Formula & Symmetry & System & Theory & V/N [Å3/atom] & experimental value \\
\hline
tetragonal Bi2O2Se & I4/mmm & (110)-plane biaxial strain: -1.5% & PET-MAD-S 1.6 (machine-learned potential) & 18.2 & unstrained Bi2O2Se (I4/mmm): volume 18.49 Å³/atom (diffraction) \\
half-Heusler TaRuSb & - & - & LAK & 20.1 & - \\